DFT results

Crystal, Space group, Functional, Cell volume per atom [Å3/atom], expt.
Zr2N2O, No. 12, DFT-r2SCAN, 12, -
BaCrO4, Cmcm, DFT-HSE06, 18, BaCrO4 (Pnma): volume 15.38 Å³/atom (diffraction)
Ir2Cu3Al5, No. 12, DFT-r2SCAN, 14, -
In5ScN6, No. 25, DFT-PBEsol, 15, -
TaV5N10, No. 8, DFT-PBEsol, 11, -
TiNb2Zn6, P6/mmm, DFT-PBEsol, 15, -
M'-lutetium tantalate, No. 13, DFT-r2SCAN, 12, volume 11.92 Å³/atom (diffraction)
CaSn2S5, No. 2, DFT-r2SCAN, 25, -